Formula; Symmetry; System; measured; Method; V/N [Å³ per atom]
rock-salt SrTe; Fm3̄m, No. 225; (111)-plane biaxial strain: +2.4%; -; DFT-LDA; 36
wurtzite ZnTe; P63mc; -; volume 27.59 Å³/atom (diffraction); bond-order (force field); 27